Computed values

Crystal  Symmetry  System  lab value  Theory  Mean atomic volume [Å^3/atom]
TiNi<sub>2</sub>  Fd-3m  uniaxial strain ε = +0.8% along [001]  -  EAM (force field)  12.9
NbCo<sub>4</sub>Al<sub>5</sub>  P4/mmm  -  -  HSE06  12.1
TeO3  Pnnm  -  TeO3 (R-3c): volume 11.27 Å³/atom (diffraction)  rVV10  12.5
ordered Hf<sub>0.5</sub>Zr<sub>1.5</sub>Pt  P4mm  -  -  PBEsol  19.2
ordered AgSe<sub>0.5</sub>S<sub>0.5</sub>  Cm  -  -  r2SCAN-L  21.0
pentacopper silicide  P-62m  uniaxial strain ε = -3% along [11-20]  -  PET-MAD-S 1.6 (machine-learned potential)  11.4
CoPtNiSi3  R3m  -  -  PET-OMat-S (machine-learned potential)  13.9
Mg<sub>2</sub>Y<sub>2</sub>Au<sub>2</sub>AgZn  P-4m2  -  -  rVV10  21.1
iridium(III) bromide  C2/m  -  volume 25.96 Å³/atom (diffraction)  rVV10  27.0
Ru2Al3  I4/mmm  -2% uniaxial strain along [100]  -  LDA  13.1
Rb<sub>2</sub>AsOF<sub>5</sub>  I4mm  -  -  MS-PBEl  19.5
CaAg5Si  P4/mmm  -  -  PBEsol  18.8